First-principles data

formula, space group, case, theory, remark, volume per atom [Å3/atom], experimental value
L12 Ni3In, -, -, HSEsol, doubtful, 12.5, -
CdCN2, R-3m, +0.8% biaxial strain in the (11-20) plane, DFT (r2SCAN), -, 13.4, unstrained CdCN2 (R-3m): volume = 13.10 Å³/atom (diffraction)
Ti2WC2Si, P63mc, -, DFT-PBEsol, -, 11.6, -
ScNbO4, Pnc2, -, r2SCAN+D3(BJ)-ATM, -, 11.6, -
ordered In0.25Ga0.25Al0.5Sb, Pmm2, -, DFT (r2SCAN), -, 30.6, -
Na3TeO3F3, R3, at 3 GPa, DFT-PBEsol, -, 12.8, -
15R-SiC, -, +0.8% uniaxial strain along [11-20], DFT (r2SCAN), -, 10.4, unstrained SiC (P3m1): volume = 10.34 Å³/atom (diffraction)
TaRu2Pt, I-4m2, -, DFT-PBEsol, -, 14.6, -
YInO2S, P4mm, -, DFT (r2SCAN), -, 17.8, -
Pb5S2Se3, R3m, -, PBEsol0+SOC, -, 35.2, -
CaLaNiCu, Amm2, -, DFT-PBEsol, -, 22.2, -
ZrCoNiZn, F-43m, -, MS-B86bl, -, 13.7, -